Calculated properties

1. rhombohedral BaTiO₃: MACE-MPA-0 (machine-learned potential) V/N 13.5 Å^3/atom [experimental value: volume = 12.83 Å³/atom (diffraction)]
2. Cd2Mg3S3Se2 (space group Imm2): PET-OMAD-S (machine-learned potential) V/N 24.7 Å^3/atom